First-principles data

Cd2Si2AsSb3 [C2, no. 5] | TASK | hole mass (harmonic mean over directions) 0.139 m_e
rutile tin dioxide | SCAN+rVV10 | volume 12.0 Å³/atom; vs measured: volume = 11.91 Å³/atom (diffraction)
SrBeSbH [P3m1, no. 156], uniaxial strain ∥ [0001]: +3% | r2SCAN | volume 19.6 Å³/atom
AlB3As4 [R3m], at 4 GPa | HLE17 | theoretical band gap 0.80 eV
Fe5SiAs [P4/mmm, no. 123] | PBEsol | transverse speed of sound in a polycrystal 2.426 km/s | elastic Debye temperature 358.0 K
CdAl4P4Te [R3m, no. 160] | optB86b-vdW (remark: doubtful: it includes the strain energy of another functional's geometry) | energy of formation -0.51 eV/atom
Ba2MgCdZn2Se6 [C2/m], +0.8% biaxial strain in the (010) plane | HSE06 | theoretical band gap 2.85 eV
Ge2N2O [Cmc2_1, no. 36], uniaxial strain ∥ [010]: +2% | HSE06 | theoretical band gap 4.41 eV
MgTaNi2 [P4/mmm, no. 123], at the lattice parameters of MgTaRh2 | TPSS | density of states within about 0.2 eV of the Fermi level 0.732 states/eV per atom | mean Fermi velocity 3.477 10⁵ m/s
Y3InN [Pm-3m, no. 221], biaxially strained by +2.25% in the (001) plane | HSE06 (remark: without LO-TO splitting) | top optical phonon 424 cm-1
SnGe3Si6 [R3m, no. 160], biaxially strained by +1.2% in the (0001) plane | MACE-MPA-0 (machine-learned potential) | lowest optical phonon at the zone centre (negative if imaginary) 50.84 cm⁻¹
Zr3CoPtNiAl3 [P-6, no. 174] | MACE-MPA-0 (machine-learned potential) | volume 16.6 Å³/atom